Task: estimate the HSE06@PBE result for ordered Mg0.5Cd0.5GeO2 (P4mm).
Answer: computed Eg^dir 1.881 eV

Q: What does SevenNet-l3i5 (machine-learned potential) give for tetragonal BaTiO3 (P4mm)?
A: The atomic volume is 13 Å³ per atom.
In the lab, BaTiO3 (P4mm) shows a volume of 12.85 Å³/atom (diffraction).

Task: estimate the MS2 result for alpha-Ta5Si3 (I4/mcm) (+1% isotropic strain within the (110) plane).
Answer: electronic density of states near the Fermi level (within about 0.4 eV) 0.367 states/eV per atom

Task: estimate the PBE+D3(BJ) result for CdPbO2 (P21/m).
Answer: mean distance d_avg of the 4 nearest atoms from the Pb site 2.359 Å

Task: estimate the WC result for ordered Ta0.25Nb0.75P (Pmmm).
Answer: electronic density of states near the Fermi level (within about 0.2 eV) 0.693 states/eV per atom

Task: estimate the PET-OMat-S (machine-learned potential) result for ordered NiSi0.25Ge0.75 (Cm) ([100] axis strained uniaxially by -0.8%).
Answer: energy relative to the unstrained structure 0.364 meV/atom and uniaxial stress (tension positive) -1.103 GPa

Q: What does PBE give for C1 Hf1 N1 Zr1 (R3m) (-1% isotropic strain within the (0001) plane)?
A: The energy relative to the unstrained structure is 4.026 meV/atom and the average in-plane stress (tensile positive) is -5.313 GPa.

Q: What does HSE06@PBE give for ordered Mg0.5Zn0.5O (C2/m)?
A: The computed band gap Eg is 3.8 eV.
In the lab, Mg0.5Zn0.5O (alloy, P63mc) shows a band gap of 4.5 eV (film).